When Zr3S in Cmcm is calculated with DFT (r2SCAN), the volume is 19.6 Å³ per atom. We ran DFT (r2SCAN) on Mn4Al3 in C2/m and found that its volume is 14.4 Å³ per atom. When tetragonal HfZr₄C₄ in No. 87 is calculated with DFT (r2SCAN), the volume is 14.5 Å³ per atom. We ran DFT (r2SCAN) on L21 Co₂MnAl and found that its volume is 11.3 Å³ per atom. When monoclinic Ba₂PrV₃O₁₁ in No. 14 is calculated with r2SCAN+U, the volume is 15.6 Å³ per atom. When Li2CdSnS4 in Pmn21 is calculated with hybrid DFT (HSE06), the volume is 22.9 Å³ per atom. Experimentally, it has a volume of 22.48 Å³/atom (296 K, diffraction). When CoNiPt2 in P4/mmm is calculated with DFT (r2SCAN), the volume is 13.2 Å³ per atom. When orthorhombic HoO(NO₃) in No. 39 is calculated with rev-vdW-DF2, the volume is 12.3 Å³ per atom.